Crystal  Symmetry  Case  Functional  Atomic volume [Å3/atom]  experimental value
CsCl-type InRh  -  -2% biaxial strain in the (001) plane  BEEF-vdW  17.3  unstrained InRh (Pm-3m): volume = 16.32 Å³/atom (diffraction)
tin sulfide Sn2S  P63/mmc, #194  -  DFT (r2SCAN)  24.4  -
AgCuPS4  I-4  -1.5% biaxial strain in the (001) plane  DFT (LDA)  20.0  -
Ag2GeS2Te  Cmc21, #36  -  DFT-PBEsol  24.3  -
intermetallic NbW  Cmme, #67  -  DFT (r2SCAN)  16.8  -
PbHf4GeAs6  I-42m, #121  -  LAK  20.4  -
NaO  P-6m2  -  SCAN  12.2  NaO (P-62m): volume = 12.40 Å³/atom (diffraction)
infinite-layer SrCuO2  P4/mmm  -  mBEEF  13.5  -
PbBrCl  P21/m, #11  -  r2SCAN+rVV10  30.7  -
magnesium aluminum selenide MgAl2Se4  R-3m, #166  -  r2SCAN+D3(BJ)  23.8  -
scandium indium aluminum nitride Sc2InAlN4  Pm, #6  +2% uniaxial strain along [010]  MACE-MPA-0 (machine-learned potential)  13.7  -
NiAgIn4  P4/mmm  at 3 GPa  BLYP  23.5  -